Calculated properties

[PET-OMat-S (machine-learned potential)] tantalum phosphide in I4_1md, #109: K0 = 207 GPa [experiment: bulk modulus 225 GPa (synchrotron XRD in a diamond anvil cell)]
[PBEsol] Cr2Pt2AgAu3 in Fmmm, #69: K0 = 182 GPa